First-principles data

With HSE03, we obtain for a neutral Te monovacancy (VTe) (site 1 of 6) in a sheet of Bi3SbTe6 (20-atom cell) a calculated largest gap near E_F of 0.749 eV and a calculated energy gap between occupied and unoccupied states of 0.749 eV. With HSE06@PBE, we obtain for Ba2CaWO6 [I4/m] a calculated largest gap near E_F of 4.765 eV and a calculated energy gap between occupied and unoccupied states of 4.765 eV. As measured, it has a band gap of 3.6 eV (powder, diffuse reflectance). With GFN1-xTB (tight binding), we obtain for ZrTi3O8 [P2] a calculated largest gap near E_F of 1.885 eV and a calculated energy gap between occupied and unoccupied states of 1.885 eV. Calculations on a C-for-N substitution (CN) (site 1 of 8) in InGaAl2N4 [Cm] (1 in 16) with PBEsol0 yield a calculated largest gap near E_F of 1.567 eV, a calculated energy gap between occupied and unoccupied states of 0.000 eV, a net magnetic moment of the simulation cell (spin only) of 1 μ_B and a highest spin magnetic moment among all atomic sites of 0.273 μ_B. Calculations on a neutral native C interstitial (C_{i}) in 4H-SiC (72-atom cell) with hybrid DFT (HSE06) (remark: doubtful) yield a calculated largest gap near E_F of 1.177 eV. Experimentally, undoped SiC (4H, P63mc) has a band gap of 3.2 eV (indirect). With PBE0@PBE, we obtain for a neutral S vacancy (site 2 of 4) in W3MoS8 [P-6m2] (48-atom cell) a calculated largest gap near E_F of 1.582 eV and a calculated energy gap between occupied and unoccupied states of 1.582 eV. In the lab, Mo0.25W0.75S2 (alloy, P63/mmc) shows an optical gap of 1.9 eV (1 layer, reflectance contrast at room temperature). With PW91, we obtain for RbAu3Se2 [P-3m1] a calculated largest gap near E_F of 1.272 eV and a calculated energy gap between occupied and unoccupied states of 1.272 eV. Calculations on Ge3N4 [I-43d] with PBE0 yield a calculated largest gap near E_F of 4.033 eV and a calculated energy gap between occupied and unoccupied states of 4.033 eV. With optB86b-vdW, we obtain for I substituting for Se in SnGeSeTe [R3m] (14.3% I) a calculated largest gap near E_F of 0.325 eV and a calculated energy gap between occupied and unoccupied states of 0.000 eV. With HSE06@PBE, we obtain for a neutral Si-on-Ge antisite (SiGe) in SiGeO4 [Cmmm] (under -2.25% of biaxial strain in the (001) plane ({001} on the underlying tetragonal axes), 24-atom cell) a calculated largest gap near E_F of 5.447 eV and a calculated energy gap between occupied and unoccupied states of 5.447 eV. With PBE0@PBE, we obtain for a neutral W-on-Mo antisite (next to 3 S and 3 Se) in W2Mo2S3Se5 [P3m1] (36-atom cell) a calculated largest gap near E_F of 1.661 eV and a calculated energy gap between occupied and unoccupied states of 1.661 eV. Calculations on a Si-for-P substitution (SiP) (next to 1 Al and 3 In) in InAlP2 [P3m1] (1 in 18) with HSEsol yield a calculated largest gap near E_F of 1.364 eV, a calculated energy gap between occupied and unoccupied states of 0.082 eV, a net magnetic moment of the simulation cell (spin only) of 1 μ_B and a highest spin magnetic moment among all atomic sites of 0.116 μ_B. Experimentally, Al0.5In0.5P (alloy, F-43m) has a smallest direct gap of 2.69 eV (film, 5 K). Calculations on Ga4SeS3 [P3m1] with PBEsol+D3(BJ) yield a calculated largest gap near E_F of 1.229 eV and a calculated energy gap between occupied and unoccupied states of 1.229 eV. Calculations on Sn2GeSiO8 [Cmm2] with HSE06@PBE yield a calculated largest gap near E_F of 2.943 eV and a calculated energy gap between occupied and unoccupied states of 2.943 eV. Calculations on ZnAl2S4 [Fd-3m] with DFT-PBE yield a calculated largest gap near E_F of 2.482 eV and a calculated energy gap between occupied and unoccupied states of 2.482 eV. When ZnAl2S4 (Fd-3m) is measured, the band gap is 3.42 eV (spinel). With PBE0@PBE, we obtain for WSSe [P-6m2] a calculated largest gap near E_F of 2.005 eV and a calculated energy gap between occupied and unoccupied states of 2.005 eV. Experiment gives WSSe (P3m1) an optical gap of 1.89 eV (film, 1 layer, 4 K, reflectance contrast and photoluminescence). Calculations on Sc4AlInN6 [C2/m] with r2SCAN0 yield a calculated largest gap near E_F of 3.090 eV and a calculated energy gap between occupied and unoccupied states of 3.090 eV. With DFT-PBE, we obtain for an Y-for-Sr substitution (YSr) in tetragonal SrC2 (1 in 8) (remark: doubtful: the moment doesn't fit the electron count, so bands are partly filled on this k-mesh) a calculated largest gap near E_F of 1.297 eV and a calculated energy gap between occupied and unoccupied states of 0.000 eV. Calculations on a Bi-for-Sn substitution (BiSn) in SnGe2O6 [C2/c] (1 in 4) with RPBE yield a calculated largest gap near E_F of 1.848 eV and a calculated energy gap between occupied and unoccupied states of 0.079 eV. Calculations on a free-standing 2D crystal of Ge2S3Se with hybrid DFT (HSE06) yield a calculated largest gap near E_F of 0.937 eV and a calculated energy gap between occupied and unoccupied states of 0.937 eV. Calculations on a neutral O monovacancy (VO) in scheelite ZrGeO4 (24-atom cell) with DFT-PBEsol (remark: doubtful) yield a calculated largest gap near E_F of 2.627 eV. Calculations on Ca3P2O8 [R-3m] with DFT (LDA) yield a calculated largest gap near E_F of 5.482 eV and a calculated energy gap between occupied and unoccupied states of 5.482 eV. With DFT-PBEsol, we obtain for an As-for-Te substitution (AsTe) (site 1 of 6) in CdHgZnTe3 [P1] (1 in 18) a calculated largest gap near E_F of 0.300 eV and a calculated energy gap between occupied and unoccupied states of 0.000 eV. Calculations on a P-for-S substitution (PS) in KAuS [Cmcm] (1 in 8) with DFT-PBE yield a calculated largest gap near E_F of 1.355 eV and a calculated energy gap between occupied and unoccupied states of 0.331 eV. With rev-vdW-DF2, we obtain for a neutral O monovacancy (VO) in CrOBr [Pmmn] (24-atom cell) a calculated largest gap near E_F of 0.407 eV and a calculated energy gap between occupied and unoccupied states of 0.407 eV. With PBEsol+D3(BJ), we obtain for a neutral Al-on-In antisite in InAlN2 [I-42d] (32-atom cell) a calculated largest gap near E_F of 1.778 eV and a calculated energy gap between occupied and unoccupied states of 1.778 eV. In experiments on Al0.5In0.5N (alloy, wurtzite, P63mc), the optical gap is 2.56 eV (film, sputtered on sapphire, degenerate n-type 10^20-10^21 cm-3, Burstein-Moss shifted). Calculations on a neutral Si-on-Ge antisite in GeSi5 [Imm2] (30-atom cell) with PBE0@PBE (remark: doubtful: the step to a band edge, which was taken from another method's bands, may not hold here) yield a calculated largest gap near E_F of 1.804 eV and a calculated energy gap between occupied and unoccupied states of 1.804 eV. Calculations on CdZnTe2 [P-4m2] with DFT-PBE yield a calculated largest gap near E_F of 0.932 eV and a calculated energy gap between occupied and unoccupied states of 0.932 eV. With PBE+D3(BJ), we obtain for Cs2SiSe3 [C2/m] a calculated largest gap near E_F of 2.104 eV and a calculated energy gap between occupied and unoccupied states of 2.104 eV. With mBJ, we obtain for a Sb-for-Mg substitution (SbMg) (site 1 of 2) in MgZnO2 [P3m1] (1 in 8) a calculated largest gap near E_F of 2.009 eV and a calculated energy gap between occupied and unoccupied states of 0.000 eV. Experimentally, MgZnO2 (alloy, P63mc) has a band gap of 4.5 eV (film). Calculations on a Sb-for-Co substitution (SbCo) in CoGa2O4 [I4_1/amd] (1 in 4) with DFT-PBEsol (remark: doubtful: the moment doesn't fit the electron count, so bands are partly filled on this k-mesh) yield a calculated largest gap near E_F of 0.374 eV and a calculated energy gap between occupied and unoccupied states of 0.000 eV. In experiments on undoped CoGa2O4 (spinel, Fd-3m), the band gap is 3.55 eV. Calculations on a neutral S-on-Se antisite (site 2 of 3) in Ga4Se3S [P3m1] (32-atom cell) with DFT (LDA) yield a calculated largest gap near E_F of 0.733 eV and a calculated energy gap between occupied and unoccupied states of 0.733 eV.